First-principles data

HSE06 predicts that tin at the lead position (next to 2 S and 4 Se) in ordered PbS0.5Se0.5 (space group Cmmm) (Sn doping level: 12.5%) has a computed largest energy gap near the Fermi level of 0.461 eV and a computed electronic gap between occupied and empty levels of 0.461 eV. Measurements on undoped PbS0.5Se0.5 (alloy, Fm-3m) find a band gap of 0.33 eV (300 K). DSH predicts that Al substituting for B in BaSb2B2O7 (space group R32) (1 in 6) has a computed largest energy gap near the Fermi level of 4.650 eV and a computed electronic gap between occupied and empty levels of 4.650 eV. HSE06 predicts that a neutral In vacancy in In2TeS4 (space group I4/m) (28-atom cell) has a computed largest energy gap near the Fermi level of 1.337 eV, a computed electronic gap between occupied and empty levels of 0.235 eV, a M_tot per cell of 3 Bohr magnetons and a largest local spin magnetic moment μ_spin of 0.321 Bohr magnetons. DD-r2SCANH predicts that Ba2YTaO6 (space group I4/m) has a computed largest energy gap near the Fermi level of 6.068 eV and a computed electronic gap between occupied and empty levels of 6.068 eV. As measured, Ba2YTaO6 (Fm-3m) has a band gap of 4.6 eV (powder, diffuse reflectance). HSE06 gives RbNbAsO5Cl (space group P4/nmm) a computed largest energy gap near the Fermi level of 4.809 eV and a computed electronic gap between occupied and empty levels of 4.809 eV. HSE06 predicts that phosphorus at the sulfur position (site 5 of 5) in HgZn5S5Se (space group P3m1) (1 out of 20) has a computed largest energy gap near the Fermi level of 1.980 eV and a computed electronic gap between occupied and empty levels of 0.000 eV. revTPSS gives cadmium at the zinc position in La2PdZnO6 (space group R-3) (1 out of 4) a computed largest energy gap near the Fermi level of 1.489 eV and a computed electronic gap between occupied and empty levels of 1.489 eV. HSE06 gives rhodium at the vanadium position in LuVO4 (lutetium vanadate) (space group C2/c) (1 out of 4) a computed largest energy gap near the Fermi level of 1.924 eV and a computed electronic gap between occupied and empty levels of 1.924 eV. As measured, LuVO4 (I41/amd) has an optical gap of 3.76 eV (at an unstated temperature, by optical absorption, on a single crystal). HSE06 gives S substituting for Cl (14-fold site) in YH6Cu3O6Cl3 (space group P-3m1) (1 in 6) (remark: not the ground state; doubtful) a computed largest energy gap near the Fermi level of 1.427 eV, a computed electronic gap between occupied and empty levels of 1.427 eV, a M_tot per cell of 5 Bohr magnetons and a largest local spin magnetic moment μ_spin of 0.752 Bohr magnetons. r2SCAN0 gives tungsten at the vanadium position (4-fold site) in MgV4O10 (space group P-1) (1 out of 8) (remark: doubtful) a computed largest energy gap near the Fermi level of 3.210 eV. mTASK gives Mg3ZnO4 (space group P-43m) a computed largest energy gap near the Fermi level of 4.933 eV and a computed electronic gap between occupied and empty levels of 4.933 eV. HSE06 predicts that chlorine at the selenium position (site 1 of 2) in Li2BaSiSSe3 (space group Cm) (1 out of 12) has a computed largest energy gap near the Fermi level of 1.461 eV, a computed electronic gap between occupied and empty levels of 1.461 eV, a M_tot per cell of 1 Bohr magnetons and a largest local spin magnetic moment μ_spin of 0.263 Bohr magnetons. HSE06 gives a neutral Se vacancy (site 2 of 6) in KP2BiSe6 (space group P21) (40-atom cell) a computed largest energy gap near the Fermi level of 2.228 eV and a computed electronic gap between occupied and empty levels of 2.228 eV. HSE06 gives a neutral chlorine vacancy defect in Rb2OsF2Cl4 (space group C2/m) (36-atom supercell) (remark: doubtful: the run may have ended in a false, metastable or unconverged electronic or spin state) a computed largest energy gap near the Fermi level of 1.449 eV, a computed electronic gap between occupied and empty levels of 1.449 eV, a M_tot per cell of 7 Bohr magnetons and a largest local spin magnetic moment μ_spin of 1.180 Bohr magnetons. HSE06 predicts that In3Ga3AlP7 (space group R3m) has a computed largest energy gap near the Fermi level of 1.792 eV and a computed electronic gap between occupied and empty levels of 1.792 eV. r2SCAN+D4 gives a neutral N vacancy in HgZnC4N4S4 (space group P1) (28-atom cell) a computed largest energy gap near the Fermi level of 1.185 eV and a computed electronic gap between occupied and empty levels of 0.714 eV. HSE06 predicts that fluorine at the oxygen position (3-fold site) in CoSO4 (cobaltous sulfate) (space group Pnma) (1 out of 32) (remark: not the ground state) has a computed largest energy gap near the Fermi level of 3.277 eV, a computed electronic gap between occupied and empty levels of 0.020 eV, a M_tot per cell of 23 Bohr magnetons and a largest local spin magnetic moment μ_spin of 2.701 Bohr magnetons. HSE06 gives cobalt at the platinum position in 1T-platinum disulphide (space group P-3m1) (Co doping level: 5.56%) a computed largest energy gap near the Fermi level of 0.883 eV and a computed electronic gap between occupied and empty levels of 0.000 eV. In the lab, undoped PtS2 (P-3m1) shows a band gap of 0.95 eV. HSE06 predicts that ordered In0.625Ga0.375N (space group Pm) has a computed largest energy gap near the Fermi level of 1.274 eV and a computed electronic gap between occupied and empty levels of 1.274 eV. PBE0 gives BaH2SiP4O14 (space group P-1) a computed largest energy gap near the Fermi level of 8.630 eV and a computed electronic gap between occupied and empty levels of 8.630 eV. HISS predicts that geikielite (magnesium titanium trioxide) (space group R-3) has a computed largest energy gap near the Fermi level of 6.228 eV and a computed electronic gap between occupied and empty levels of 6.228 eV. In the lab, MgTiO3 (R-3) shows a band gap of 3.7 eV (298 K). HSE06 predicts that a neutral silver vacancy defect (next to 4 Br and 2 Cl) in CsAgBr2Cl (space group I4/mmm) (30-atom supercell) has a computed largest energy gap near the Fermi level of 3.044 eV and a computed electronic gap between occupied and empty levels of 0.000 eV. GW (G0W0 from r2SCAN) predicts that HP2-SiS2 (space group P21/c) has a computed largest energy gap near the Fermi level of 4.436 eV and a computed electronic gap between occupied and empty levels of 4.436 eV. HSE03 predicts that La3MnGaSe7 (space group P63) (remark: not the ground state) has a computed largest energy gap near the Fermi level of 2.161 eV, a computed electronic gap between occupied and empty levels of 2.161 eV and a largest local spin magnetic moment μ_spin of 4.513 Bohr magnetons. TASK gives BiO2 (dibismuth tetroxide) (space group C2/c) a computed largest energy gap near the Fermi level of 1.878 eV and a computed electronic gap between occupied and empty levels of 1.878 eV. As measured, it has an optical gap of 2.0 eV (at an unstated temperature). HSE12s gives bismuth at the antimony position in Ba2SrSb2 (space group P-3m1) (1 out of 12) a computed largest energy gap near the Fermi level of 0.709 eV and a computed electronic gap between occupied and empty levels of 0.709 eV. DSH gives Mg3N2 (trimagnesium dinitride) (space group Ia-3) a computed largest energy gap near the Fermi level of 3.327 eV and a computed electronic gap between occupied and empty levels of 3.327 eV. As measured, it has a band gap of 2.8 eV. r2SCAN predicts that Sr4TiCoO8 (space group Cmmm) has a computed largest energy gap near the Fermi level of 0.542 eV and a computed electronic gap between occupied and empty levels of 0.542 eV. PBEsol gives a neutral hafnium vacancy defect in a sheet of Ag2HfCl6 (36-atom supercell) a computed largest energy gap near the Fermi level of 1.956 eV and a computed electronic gap between occupied and empty levels of 0.000 eV. r2SCAN+D3(BJ)-ATM predicts that neutral antisite antimony on the aluminum sublattice in In3AlAs2Sb2 (space group Amm2) (32-atom supercell) has a computed largest energy gap near the Fermi level of 0.231 eV and a computed electronic gap between occupied and empty levels of 0.231 eV. PBEsol predicts that a neutral antimony vacancy defect in K2LiSb (space group Cmcm) (32-atom supercell) (remark: doubtful: the moment doesn't fit the electron count, so bands are partly filled on this k-mesh) has a computed largest energy gap near the Fermi level of 0.339 eV and a computed electronic gap between occupied and empty levels of 0.000 eV. HSE06 gives cadmium at the gold position in KAuC2 (space group P4/mmm) (1 out of 8) a computed largest energy gap near the Fermi level of 2.543 eV and a computed electronic gap between occupied and empty levels of 0.000 eV.